First-principles data

[GGA-PBE] orthorhombic Cd4S3Te (Amm2): average volume per atom = 28 Å3/atom
[SevenNet-0 (machine-learned potential)] tetragonal BeSnP2 (I-42d): average volume per atom = 20 Å3/atom
[PET-OMAD-S+D3(BJ) (machine-learned potential)] trigonal InGaPAs (P3m1): average volume per atom = 23 Å3/atom
[LDA] monoclinic Rh2CdPbGe2 (Cm): average volume per atom = 17 Å3/atom
[PET-OMAD-S (machine-learned potential)] monoclinic Ga3AlP2As2 (Cm): average volume per atom = 21 Å3/atom
[PET-MAD-S 1.6 (machine-learned potential)] monoclinic Al3In2As3Sb2 (Cm): average volume per atom = 28 Å3/atom
[PBEsol+D3] monoclinic AlGaCl6 (C2): average volume per atom = 22 Å3/atom
[MACE-MPA-0 (machine-learned potential)] tetragonal BaSrTiHfO6 (I-4): average volume per atom = 14 Å3/atom
[GGA-PBE] cubic Zn4Se3S (P-43m): average volume per atom = 23 Å3/atom
[SevenNet-l3i5 (machine-learned potential)] monoclinic gallium sesquioxide: average volume per atom = 11 Å3/atom [lab value: volume 10.44 Å³/atom (273 K, diffraction)]
[GGA-PBEsol] monoclinic AlIn2Ga3As6 (Cm): average volume per atom = 25 Å3/atom
[LDA] platinum: average volume per atom = 15 Å3/atom [lab value: volume 15.09 Å³/atom (diffraction)]